DFT results

Crystal; Symmetry; System; Theory; Remark; Result; expt.
Ta2Co2Ir3Rh; Fmmm, #69; -; HSE12; -; density of states within about 0.2 eV of the Fermi level 0.226 states/eV per atom; -
HgZn3S2Se2; P3m1, #156; -; PET-OMAD-S (machine-learned potential); -; bulk modulus 64 GPa; -
MgPt5; Cmmm, #65; uniaxial [100] strain of +1.5%; r2SCAN+SOC; -; density of states within about 0.2 eV of the Fermi level 0.753 states/eV per atom; -
Sn2PbGeSe2Te2; Pm, #6; -; B3LYP; -; calculated band gap 0.89 eV; -
Ba2AgSb; R3m, #160; -; WC; -; mean electron mass 0.38 m_e; -
Rb3AuC4N4; R3c, #161; with the lattice vectors of K3AuC4N4; GW (G₀W₀@r2SCAN); -; calculated band gap 6.78 eV; -
SrCu2Se2; P-3m1, #164; -; GAM; -; energy of formation -0.57 eV/atom; -
LiAlS2O8; C2/m; -; r2SCAN; -; "lowest optical phonon at the zone centre (negative if imaginary) 65.90 cm⁻¹; mean electronic relative permittivity 2.508; long-wavelength refractive index (mean over directions) 1.584"; -
TlCu3S2; C2/m, #12; -; r2SCAN; -; highest zone-centre vibration of the computed cell 328.4 cm⁻¹; -
La4NiPt3Si4; C2, #5; -; r2SCAN; -; "shortest distance from Pt to its first shell of neighbours 2.451 Å; longest distance from Pt to its first shell of neighbours 2.485 Å"; -
MgZnO2; P-4m2, #115; -; r2SCAN; -; calculated band gap 2.23 eV; MgZnO2 (alloy, P63mc): band gap 4.5 eV (film)
gamma-Sr2GeSe4; -; -1.5% biaxial strain parallel to (001); r2SCAN; without LO-TO splitting; top optical phonon 287 cm-1; -
BaMg2N2; P-3m1, #164; under 6 GPa pressure; r2SCAN; -; volume 14.8 Å³/atom; -
Ca4YScS6; C2/m, #12; -; r2SCAN+SOC; -; volume 21.5 Å³/atom; -
BaSrGe; F-43m, #216; -; LDA; -; "longitudinal speed of sound in a polycrystal 3.132 km/s; transverse speed of sound in a polycrystal 1.671 km/s; elastic Debye temperature 166.2 K"; -
CsNaZn2P2; P-3m1, #164; -; vdW-DF3-opt2; -; mean electron mass 0.42 m_e; -